Calculated properties

With r2SCAN and HSE06, we obtain for GaLa3NiS7 (P63, hexagonal) a high-frequency dielectric constant of 6.29, an ε_ion of 10.0, a refractive index (RI) of 2.51, a birefringence Δn of 0.032, a sub-bandgap reflectance of 0.185 and an electronic polarizability α_e of 41.6 Å³ per formula unit.
With r2SCAN, we obtain for Pb5Zr3Ti2O15 (PZT 60/40) (R3m, rhombohedral) (remark: has imaginary modes) a high-frequency dielectric constant of 5.93, a refractive index (RI) of 2.44, a birefringence Δn of 0.100, a sub-bandgap reflectance of 0.175, an electronic polarizability α_e of 51.3 Å³ per formula unit and a frequency of the highest polar LO mode of 820 cm⁻¹. Experiment gives PbZr0.6Ti0.4O3 (alloy, R3m) a refractive index of 2.45 (film, at 800 nm, ellipsometry).
Calculations on MnO16P4V3 (Pm, monoclinic) with HSE06 yield a high-frequency dielectric constant of 4.02, a refractive index (RI) of 2.00, a birefringence Δn of 0.175, a sub-bandgap reflectance of 0.112 and an electronic polarizability α_e of 33.2 Å³ per formula unit.
Calculations on Fe2O7Rb8 (P21/c, monoclinic) with r2SCAN+U and HSE06 yield a high-frequency dielectric constant of 2.97, an ε_ion of 5.54, a refractive index (RI) of 1.72, a birefringence Δn of 0.014, a sub-bandgap reflectance of 0.070 and an electronic polarizability α_e of 34.7 Å³ per formula unit.